## tetragonal MgNb$_{2}$O$_{6}$ (P4$_{2}$/mnm, #136), element: O
harmonic phonons in HSE06 (as a correction to r2SCAN's) results
lowest zone-center optical phonon frequency (HSE06, imaginary shown as negative): -120 cm^-1
highest Γ-point phonon frequency without LO-TO splitting (HSE06): 885 cm^-1
HSE06-calculated lowest vibrational frequency among modes that double the unit cell (negative for an unstable mode): -125 cm^-1
largest imaginary phonon frequency (HSE06, given as negative, 0 if none): -125 cm^-1
maximum phonon frequency (HSE06): 885 cm^-1
experiment: MgNb2O6 (Pbcn): highest zone-centre phonon 906.8 cm⁻¹ (powder, doped, Raman)

## Li2TiO3 (C2/m), element: Ti
harmonic phonons in HSE06 (as a correction to r2SCAN's) results
lowest zone-center optical phonon frequency (HSE06, imaginary shown as negative): 74 cm^-1
highest Γ-point phonon frequency without LO-TO splitting (HSE06): 692 cm^-1
HSE06-calculated lowest vibrational frequency among modes that double the unit cell (negative for an unstable mode): 79 cm^-1
largest imaginary phonon frequency (HSE06, given as negative, 0 if none): 0 cm^-1
maximum phonon frequency (HSE06): 777 cm^-1
first moment of the normalized HSE06 phonon DOS: 387 cm^-1